hexagonal tungsten triselenide (P6/mmm) was studied in DFT (r2SCAN), where its V/N equals 32.2 Å3/atom. Within MACE-MPA-0 (machine-learned potential), tetragonal ZrSnBa2O6 (P4/mmm) is found to have a heat of formation of -2.86 eV/atom. Within DFT-PBEsol, delta-MoN (P63mc) (+1% biaxial strain in the (0001) plane) is found to have a V/N of 9.9 Å3/atom. In experiments on unstrained MoN (P63mc), the volume is 10.01 Å³/atom (diffraction). Within DFT (r2SCAN), tetragonal potassium aluminum tetrafluoride (I-4m2) is found to have a crystallographic density Dx of 2.599 g cm⁻³, an average nearest-neighbor distance of 1.866 Å, a lattice parameter a of 7.148 Å, a unit cell dimension c of 3.554 Å and an average Al-site bond length (4 nearest neighbors) of 1.692 Å. Within r²SCAN+D3(BJ), trigonal ZrTi2S6 (P-3m1) is found to have a harmonic mean of the directional hole effective masses of 0.608 m0. Within PET-MAD-S 1.6 (machine-learned potential), K2Sn2PSb (P3m1) is found to have a V/N of 33.0 Å3/atom. InBSb2 (P-4m2) was studied in DFT-PBEsol (remark: doubtful), where its D(E) averaged from about 0.2 eV below to about 0.2 eV above EF equals 0.129 states/eV per atom. 2H-silicon carbide was studied in PBE+D3, where its calculated E_gap equals 2.30 eV. In experiments on it, the band gap is 3.33 eV (2H, indirect, exciton gap). trigonal ordered Hg0.5Zn0.5S (P3m1) (external pressure of 1 GPa) was studied in DFT-PBEsol, where its V/N equals 21.8 Å3/atom. Within SevenNet-l3i5 (machine-learned potential), rhombohedral SnZn3MgO6 (R3m) is found to have a wavenumber of the lowest-lying optical phonon at the Brillouin zone centre (negative if imaginary) of 59.93 1/cm. Within DFT-PBEsol, monoclinic FePt3 (C2/m) is found to have a heat of formation of -0.12 eV/atom. In the lab, FePt3 (Pm-3m) shows a formation enthalpy of -82.78 kJ/mol (high-temperature direct synthesis calorimetry). Within MACE-MPA-0 (machine-learned potential), hexagonal Sn2Cu3Au3 (P-6m2) is found to have a heat of formation of 0.00 eV/atom.